{"compound": "CuSb3Sn2", "space_group": "Cm", "method": "HSE06", "calculated electronic band gap [eV]": 0.00}
{"compound": "Ag2CuNbS3Te", "space_group": "Cc", "method": "r2SCAN", "directionally averaged hole effective mass (harmonic mean) [m_0]": 0.702, "energy measured from that of the Cm ordering with an unlike-pair fraction of 67% [meV atom⁻¹]": 12.39}
{"compound": "Co6Mn5Si", "space_group": "Immm", "system": "(001) in-plane biaxial strain of +1.5%", "method": "PBEsol", "electronic density of states near the Fermi level (within about 0.4 eV) [states/eV per atom]": 0.696, "spin polarisation in the vicinity of the Fermi level [%]": 72.47, "largest on-site spin moment [Bohr magnetons]": 2.728, "half-trace of the in-plane stress tensor (compression negative) [GPa]": 6.382}
{"compound": "BBe2HO3", "space_group": "R-3c", "system": "(0001) in-plane biaxial strain of +3%", "method": "PBEsol", "directionally averaged hole effective mass (harmonic mean) [m_0]": 1.493, "half-trace of the in-plane stress tensor (compression negative) [GPa]": 11.19}
{"compound": "Ga2GeO5", "space_group": "C2/c", "method": "r2SCAN", "V/N [A^3/atom]": 11.2}
{"compound": "Sr4N2FI", "space_group": "R-3m", "method": "r2SCAN", "formation energy [eV per atom]": -1.73}
{"compound": "CrCuIn2S4", "space_group": "Amm2", "method": "TASK", "magnetization M [μB/atom]": 0.62}
{"compound": "S", "space_group": "I4/mmm", "observed": "S (Fddd): volume 26.15 Å³/atom (293 K, diffraction)", "method": "LDA", "V/N [A^3/atom]": 20.3}
{"compound": "Co2TaW", "space_group": "P21/m", "method": "mTASK", "electronic density of states near the Fermi level (within about 0.2 eV) [states/eV per atom]": 0.708}
{"compound": "ordered Ir2Si0.5Ge0.5", "space_group": "Pmn21", "system": "+1.8% [100]/[001] shear strain", "method": "HISS", "calculated electronic band gap [eV]": 0.00}
{"compound": "AlPd2Y", "space_group": "P63/mmc", "method": "HSE06", "electronic density of states near the Fermi level (within about 0.2 eV) [states/eV per atom]": 0.460}
{"compound": "Li2BaNb2O7", "space_group": "I4/mmm", "system": "on the lattice of Li2SrNb2O7", "method": "TASK", "directionally averaged hole effective mass (harmonic mean) [m_0]": 1.550}
{"compound": "MoSe2", "space_group": "P-6m2", "system": "at 1.5 GPa", "observed": "MoSe2 (P63/mmc) at ambient pressure: refractive index 4.22", "method": "r2SCAN+D3(BJ)", "strong optical absorption onset E_onset at 10 μm⁻¹ [eV]": 1.790, "R at 589 nm [%]": 41.41, "refractive index at a wavelength of 589 nm": 4.510, "k (589 nm)": 0.656, "refractive index at a wavelength of 193 nm": 1.504, "k (193 nm)": 2.435}
{"compound": "CdO2Sn", "space_group": "Imma", "method": "r2SCAN+D3(BJ)", "calculated electronic band gap [eV]": 0.81}
{"compound": "orthophosphoric acid (H3PO4)", "space_group": "Cm", "system": "at 1 GPa", "method": "mTASK", "electron band mass [m_0]": 0.56}
{"compound": "Se6SnTaZr", "space_group": "Cm", "method": "r2SCAN+rVV10", "formation energy [eV per atom]": -0.95}